Calculated properties

Q: What does PBEsol+SOC give for Hf-site Ta (TaHf) in CsRbAg<sub>2</sub>HfSe<sub>4</sub> [#3] (on 1 of 4 sublattice sites) (remark: doubtful: the moment doesn't fit the electron count, so bands are partly filled on this k-mesh)?
A: The net spin moment of the cell is 0.589 μB, the largest spin moment on one atom is 0.260 μB and the largest orbital moment on one atom, in size is 0.009 μB.

Q: What does DFT (r2SCAN) give for Mo substituting for W in WMn2Si [Fm-3m] (1 in 8)?
A: The density of states within about 0.4 eV of the Fermi level is 0.441 states/eV per atom.

Q: What does DFT-PBEsol give for Nb-site vanadium in 2H-niobium disulfide (on 1 of 8 sublattice sites) (remark: doubtful)?
A: The net spin moment of the cell is 2.308 μB.

Q: What does HSE12s give for the (110) surface of CdZnTe2 [Pmc21] (7.7 Å film)?
A: The calculated band gap is 2.4 eV.

Task: estimate the MACE-MPA-0 (machine-learned potential) result for NiBiO4 [I41md].
Answer: elastic constant C44 45.98 GPa, Poisson's ratio (Hill average) 0.297, longitudinal speed of sound in a polycrystal 4.755 km/s, transverse speed of sound in a polycrystal 2.556 km/s and elastic Debye temperature 366.6 K

Task: estimate the DFT (r2SCAN) result for a neutral Zr-on-Sb antisite (ZrSb) (next to 6 Sb, 3 Ti and 4 Zr) in ZrTiSb<sub>2</sub> [#4] (supercell size: 32 atoms, reference: pure elements).
Answer: defect formation energy 1.4 eV

Q: What does r²SCAN+SOC give for YbPb3 [Pm-3m]?
A: The density of states within about 0.2 eV of the Fermi level is 1.390 states/eV per atom.

Task: estimate the HSE06+D3(BJ) result for a neutral Se-on-Te antisite (SeTe) (site 3 of 6) in Bi<sub>4</sub>Sb<sub>2</sub>Se<sub>3</sub>Te<sub>6</sub> [#156] (supercell size: 60 atoms).
Answer: calculated widest gap near the Fermi level 0.569 eV and calculated gap between filled and empty levels 0.569 eV

Q: What does PET-OMat-S (machine-learned potential) give for V3WO8 [Immm]?
A: The volume is 11 Å³/atom.

Task: estimate the DFT (LDA) result for the (100) surface plane of MgPb<sub>2</sub>SSe<sub>2</sub> [#44] (film thickness 6.1 Å) (remark: doubtful: it includes the strain energy of another functional's geometry).
Answer: surface energy 0.9 J/m2

Q: What does DFT-PBEsol give for a neutral H interstitial in PtAgCu3 [I4mm] (25-atom cell, from the pure elements)?
A: The defect formation energy is 0.1 eV.

Task: estimate the DFT (r2SCAN) result for the (001) surface of LaCrF6 [Fm-3m] (4.2 Å film).
Answer: ionization energy 5.9 eV

Q: What does r²SCAN+D3(BJ) give for AlGaGe<sub>2</sub>Se<sub>2</sub> [#10]?
A: The energy of formation is -0.5 eV/atom.

Task: estimate the LDA (VWN) result for a 2D slab of manganese disulfide [#164] (1-layer).
Answer: density of states within about 0.2 eV of the Fermi level 0.379 states/eV per atom, spin polarisation near the Fermi level -32.10 % and largest spin moment on one atom 2.792 μB

Task: estimate the DFT (LDA) result for the (010) surface plane of TiBi<sub>2</sub> [#70] (film thickness 7.6 Å).
Answer: work function 4.4 eV

Q: What does hybrid DFT (HSE06) give for Sb-site As (AsSb) in Ti<sub>6</sub>CSb [#148] (on 1 of 4 sublattice sites)?
A: The density of states within about 0.4 eV of the Fermi level is 0.425 states/eV per atom.

Task: estimate the DSH result for a neutral vacant Se site (VSe) (next to 1 Cd and 3 Zn) in CdZn<sub>2</sub>Se<sub>2</sub>Te [#8] (supercell size: 36 atoms).
Answer: calculated widest gap near the Fermi level 2.500 eV and calculated gap between filled and empty levels 2.500 eV

Q: What does DFT (LDA) give for Ru substituting for Ta (6-fold site) in LiSrHTa2O7 [Ama2] (25% Ru) (remark: doubtful: the moment doesn't fit the electron count, so bands are partly filled on this k-mesh)?
A: The net spin moment of the cell is 2.374 μB and the largest spin moment on one atom is 1.447 μB.

Q: What does DFT-PBEsol give for a neutral native S interstitial (S<sub>i</sub>) in Zn<sub>7</sub>S<sub>4</sub>Se<sub>3</sub> [#8] (supercell size: 28 atoms, reference: pure elements)?
A: The defect formation energy is 1.9 eV.

Q: What does r²SCAN+rVV10 give for Ta substituting for W in NbWTe4 [P-3m1] (1 in 6)?
A: The lattice constant a is 3.624 Å, the lattice constant c is 28.06 Å, the mean distance from the doped site to its 6 nearest neighbours is 2.777 Å and the change in volume per atom is 0.340 %.

Q: What does hybrid DFT (HSE06) give for the (100) surface plane of Hf<sub>2</sub>PdGe<sub>2</sub> [#127] (film thickness 9.8 Å)?
A: The density of states within about 0.2 eV of the Fermi level is 0.441 states/eV per atom.

Q: What does DFT (r2SCAN) give for the (110) surface plane of Ag<sub>9</sub>Cu [#123] (film thickness 8.1 Å)?
A: The mean distance to the nearest neighbour is 2.784 Å, the distance between the film's outermost nuclei is 6.136 Å and the shortest distance between two atoms is 2.564 Å.

Task: estimate the DFT (r2SCAN) result for chrome carbide [#63].
Answer: volume 9 Å³/atom
Experiment gives Cr3C2 (Pnma) a volume of 8.98 Å³/atom (diffraction).

Task: estimate the DFT (r2SCAN) result for monoclinic AlHO<sub>5</sub>Te [C2/c].
Answer: shear modulus (Hill average) 43.78 GPa, Young's modulus (Hill average) 108.9 GPa, Poisson's ratio (Hill average) 0.243, longitudinal speed of sound in a polycrystal 5.511 km/s, transverse speed of sound in a polycrystal 3.210 km/s and elastic Debye temperature 469.6 K